When a film with its surfaces parallel to the (010) planes of La5RuSn2 (approximately 12 Å thick, indexed in the ordered unit cell, with Lu on the outermost La sites) is calculated with PBEsol, the work function is 3.38 eV.
When a neutral O vacancy (2-fold site) in SrBi2Al2O7 (R32, rhombohedral) (simulation box of 48 atoms) is calculated with HSE06, the calculated widest gap near the Fermi level is 2.580 eV and the calculated gap between filled and empty levels is 2.580 eV.
We ran r2SCAN on the (010) surface of YAsSe (Pnma) (9.6 Å film) and found that its work function is 4.83 eV.
When ordered Zn0.25Cd0.75S0.25Se0.5Te0.25 (Amm2, orthorhombic) is calculated with Stillinger-Weber (force field), the bulk modulus is 58 GPa.
When Pd3Te8 (R-3) is calculated with WC, the density of states within about 0.4 eV of the Fermi level is 0.521 states/eV per atom.
We ran r2SCAN on the (110) face of Pd3Se (Cmcm, orthorhombic) (film thickness 9.1 Å) and found that its density of states within about 0.2 eV of the Fermi level is 0.598 states/eV per atom.
We ran r2SCAN on a neutral Pt vacancy (next to 2 Ni, 8 Pt and 2 Zn) in Pt6NiZn2 (Fmmm, orthorhombic) (simulation box of 27 atoms) (remark: doubtful: the cells may be in different spin or electronic states, so their differences needn't come from the stated change) and found that its density of states within about 0.4 eV of the Fermi level is 0.641 states/eV per atom and its net spin moment of the cell is 4.287 μB.
We ran r2SCAN+rVV10 on a neutral W vacancy (site 2 of 3) in W3MoSeTe7 (P3m1) (36-atom cell) (remark: doubtful) and found that its net spin moment of the cell is 0.459 μB and its largest spin moment on one atom is 0.136 μB.
When the (110) face of Sc2RhPd (P4/mmm, tetragonal) (film thickness 4.5 Å) is calculated with r2SCAN+SOC (remark: doubtful: it includes the strain energy of another functional's geometry), the surface energy is 1.39 J/m2.
We ran BEEF-vdW on ordered Hf1.5Zr0.5Rh (P4/mmm, tetragonal) and found that its density of states within about 0.2 eV of the Fermi level is 0.796 states/eV per atom.
When a substitutional Mo impurity at the W site (next to 8 W) in V3W5 (Im-3m, cubic) (1 in every 20 substituted) is calculated with r2SCAN+SOC, the substitution energy is -0.01 eV.
When the (100) face of BeHg2Te3 (Cmc21, orthorhombic) (film thickness 13.1 Å) is calculated with HISS, the electron affinity is 3.56 eV.
Experimentally, Sb2Se3 (Pnma) has an electron affinity of 4.15 eV. When a two-dimensional crystal of Sb2Se3 (antimony triselenide) (P21/c, monoclinic) (number of layers: 2) is calculated with r2SCAN+D3(BJ), the electron affinity is 4.05 eV.
We ran MACE-MPA-0 (machine-learned potential) on Sn3Bi12S19Cl2 (Cm, monoclinic) (middle pair) (remark: doubtful: it includes the strain energy of another functional's geometry) and found that its interaction energy of the pair (negative for attraction) is 0.430 eV.
When Ru2PdNiSi4 (Pm, monoclinic) is calculated with PBEsol, the density of states within about 0.4 eV of the Fermi level is 0.317 states/eV per atom.
We ran r2SCAN+rVV10 on the (110) face of Mg4Pd5Au (P4/mmm, tetragonal) (film thickness 9.1 Å) and found that its work function is 4.26 eV.
When a neutral Cs vacancy in ordered Cs0.5Rb0.5MgSb (P4mm, tetragonal) (simulation box of 24 atoms) is calculated with r2SCAN, the mean outward shift of the defect site's first shell of neighbours is -0.043 Å and the largest shift of a host atom is 0.150 Å.
We ran HISS+SOC on the (100) face of ordered InP0.2As0.4Sb0.4 (Imm2, orthorhombic) (film thickness 6.6 Å) and found that its ionization energy is 5.36 eV.
When Pb substituting for Nb in Nb3Te4 (P63/m) (1 in 12) is calculated with PBEsol, the substitution energy is 2.59 eV.
When the (11-20) face of Ir2Cu3Al3 (P3m1, trigonal) (film thickness 10.4 Å) is calculated with PBEsol, the surface energy is 1.75 J/m2.
In the lab, CeO2 (Fm-3m) shows an ionisation energy of 7.55 eV (film, (111) face, photoelectron spectroscopy). When the (111) surface of ceria (CeO2) (Fm-3m) (12.5 Å film) is calculated with HSEsol, the ionization energy is 7.30 eV.
We ran r2SCAN on the (11-20) surface of SrAs (P-6m2) (14.4 Å film) and found that its electron affinity is 2.40 eV.
When the (100) face of ordered Sc0.4In0.4Ga0.2N (C2/m, monoclinic) (film thickness 4.6 Å) is calculated with r2SCAN, the surface energy is 2.61 J/m2.
When a neutral Pt antisite on the P site in K4PtP2 (R-3m, rhombohedral) (28-atom host supercell, chemical potentials taken from the elemental phases) is calculated with PBEsol, the defect formation energy is 1.97 eV.